Simulation summary

| Crystal | Space group | System | Functional | Remark | top zone-centre optical mode [cm-1] | experiment |
|---|---|---|---|---|---|---|
| Sc2Se2Te | - | 2D sheet, under an in-plane biaxial strain of +3.6% | PBEsol | without LO-TO splitting | 251 | - |
| MoSnLi2O6 | #148 | - | LDA | without LO-TO splitting | 849 | - |
| wurtzite GaP | #186 | -0.5% uniaxial strain parallel to [11-20] | PBEsol | without LO-TO splitting | 367 | unstrained GaP (F-43m): highest zone-centre phonon 366 cm⁻¹ (300 K, infrared reflectivity) |
| NbZrHfN3 | #156 | - | PET-OMat-S (machine-learned potential) | without LO-TO splitting | 520 | - |
| cubic SrTiO3 | Pm-3m | -3% biaxial strain in the (111) plane | rigid-ion Morse (force field) | without LO-TO splitting | 777 | unstrained SrTiO3 (cubic perovskite, Pm-3m): highest zone-centre phonon 546 cm⁻¹ (earlier experimental reports) |
| ordered Ge0.5Si0.5O2 | #65 | +2.4% isotropic strain within the (001) plane | PBEsol | without LO-TO splitting | 828 | - |
| Pd2CoFe | #216 | - | PET-OMat-S (machine-learned potential) | without LO-TO splitting | 206 | - |
| GaAlO3 | R-3 | +0.8% biaxial strain in the (0001) plane | PET-MAD-S 1.6+D3(BJ) (machine-learned potential) | without LO-TO splitting | 715 | - |
| ZnMg2O3 | #164 | -1.2% uniaxial strain parallel to [0001] | RPBE+D4 | without LO-TO splitting | 615 | - |
| MgHg2S3 | Pmn21 | - | PET-OMAD-S (machine-learned potential) | without LO-TO splitting | 341 | - |
| CuPt-ordered Ga0.5Al0.5As | #160 | +1.5% uniaxial strain parallel to [0001] | GFN1-xTB (tight binding) | without LO-TO splitting | 319 | - |
| AlTa3C | #221 | - | r²SCAN | without LO-TO splitting | 694 | - |
| GaIn5P5Sb | #156 | - | PET-MAD-S 1.6 (machine-learned potential) | without LO-TO splitting | 349 | - |
| Al2NP | #115 | ε_biax = +2.4% in the (110) plane, all other strains zero | PBE | without LO-TO splitting | 474 | - |
| NiPdCo2 | #65 | - | MACE-MPA-0 (machine-learned potential) | without LO-TO splitting | 260 | - |
| hcp Rh | - | - | GFN1-xTB (tight binding) | without LO-TO splitting | 180 | - |
| Ba2SbI | #156 | - | PBEsol | without LO-TO splitting | 113 | - |
| LiLaCdSb2 | Pmmm | - | PBEsol | without LO-TO splitting | 355 | - |
| CsCl-type AlRu | - | ε_biax = +1% in the (111) plane, all other strains zero | PBEsol | without LO-TO splitting | 319 | - |
| NiCo5Ta2Ti2 | #99 | - | PET-OMat-S (machine-learned potential) | without LO-TO splitting | 273 | - |
| WS2 | #194 | +1.5% isotropic strain within the (0001) plane | PBE+D3(BJ) | without LO-TO splitting | 431 | WS2 (P63/mmc): highest zone-centre phonon 438 cm⁻¹ (at 300 K, by infrared reflectance, on a pressed pellet) |
| Hg3BN3 | #123 | - | r²SCAN | without LO-TO splitting | 1644 | - |
| CuAgCo6Ta4 | #8 | - | PET-OMat-S (machine-learned potential) | without LO-TO splitting | 376 | - |
| Mg4SnSiO8 | F-43m | - | PBE | without LO-TO splitting | 757 | - |